α-Ti [P63/mmc, hexagonal], -0.8% (0001) biaxial strain / GFN1-xTB (tight binding) / cell volume per atom: 18.1 Å^3/atom [experimental value: unstrained Ti (P63/mmc): volume 17.64 Å³/atom (diffraction)]
RuIr [P-3m1] / MACE-MPA-0 (machine-learned potential) / cell volume per atom: 14.1 Å^3/atom